First-principles data

Crystal; Space group; Case; Theory; Result; lab value
Ru1 Si1 Sm1; P4/nmm; +0.8% biaxial strain in the (001) plane; PBEsol; net spin moment 2.0 μ_B/atom; unstrained Ru1 Si1 Sm1 (P4/nmm): saturation moment per atom = 0.05 μB (magnetization)
Ba2 O6 Sn1 Zr1; P4/mmm; -; SevenNet-l3i5 (machine-learned potential); lowest zone-center optical phonon frequency (negative if imaginary) 79.26 cm-1; -
Mo1 S2 Se2 Ta1; P3m1; at 1.5 GPa; LDA; DOS near EF (about ±0.2 eV) 0.448 states/eV per atom; -
Ni2 Sb1 Zr1; P6₃/mmc; -; PBEsol; DOS near EF (about ±0.2 eV) 0.740 states/eV per atom; -
ordered Ga₀.₅Al₀.₅BN₂; P3m1; -; PBEsol; enthalpy of formation -0.8 eV per atom; -
C3 N3 Nb4 Zr2; P3m1; -2.4% biaxial strain in the (10-10) plane; PBE; theoretical Eg 0.0 eV; -
Rh3 Ti1; Pm3̄m; -; MACE-MPA-0 (machine-learned potential); "vL (polycrystal) 6.036 km/s; transverse wave speed cT in a polycrystalline solid 3.320 km/s; Debye temperature derived from elastic moduli 452.7 K"; Debye temperature = 526 K (calorimetric)
Na3LiBr4; P-43m; -; PW91; compression modulus 15 GPa; -